Q: What does r2SCAN meta-GGA give for Lu2Zr3O9 [P1]?
A: The D_calc is 7.42 g/cm3, the energy relative to the most stable decomposition products is 29 meV atom⁻¹ and the cohesive energy is 7.43 eV atom⁻¹.

Task: estimate the r2SCAN meta-GGA result for Mo2IrB6 [Cmcm].
Answer: magnetic moment 0.0 μB/atom

Q: What does r²SCAN+rVV10 give for Pb2Bi2Te5 [P-3m1]?
A: The D_calc is 7.84 g/cm3, the energy relative to the most stable decomposition products is 4 meV atom⁻¹ and the cohesive energy is 3.01 eV atom⁻¹.
Measurements on Pb2Bi2Te5 (Pb2Bi2Se5 type, P-3m1) find a density of 8.1 g/cm³ (film, from lattice parameters, electron diffraction).

Q: What does GGA-PBE give for CrB-type YCo [Cmcm]?
A: The D_calc is 5.99 g/cm3, the energy relative to the most stable decomposition products is -14 meV atom⁻¹, the cohesive energy is 4.80 eV atom⁻¹ and the electronic DOS g(EF) is 0.55 per eV per atom.

Q: What does r2SCAN meta-GGA give for LiBS2O8 [C2]?
A: The theoretical band-gap energy is 7.4 eV.

Task: estimate the r²SCAN+D4 result for BiIrS [Pca2_1].
Answer: magnetic moment 0.0 μB/atom

Task: estimate the r²SCAN+U result for MnBr3 [R-3c].
Answer: average volume per atom 27 Å3/atom

Q: What does GGA-PBE give for CuAu-I-type MnRh?
A: The average volume per atom is 13 Å3/atom.
As measured, MnRh (P4/mmm) has a volume of 13.75 Å³/atom (diffraction).

Task: estimate the HSE06 hybrid DFT result for Na2ScInBr6 [C2/m].
Answer: theoretical band-gap energy 2.5 eV

Task: estimate the r2SCAN meta-GGA result for Ti3P [I-4].
Answer: D_calc 4.72 g/cm3, energy relative to the most stable decomposition products 15 meV atom⁻¹, cohesive energy 5.27 eV atom⁻¹ and electronic DOS g(EF) 0.62 per eV per atom
When Ti3P (P42/n) is measured, the density is 4.64 g/cm³ (X-ray).

Q: What does GGA-PBE give for DyPt2Ga [Pnma] (remark: 4f moments left out)?
A: The magnetic moment is 0.0 μB/atom.

Q: What does r2SCAN meta-GGA give for beta-MgAgSb?
A: The magnetic moment is 0.0 μB/atom.